monoclinic Li3V2(PO4)3: calculated and measured properties

Volume: calculated: r2SCAN+U 11.18 Å³/atom | experiment: 11.12 Å³/atom (diffraction); 11.17 Å³/atom (290 K, diffraction)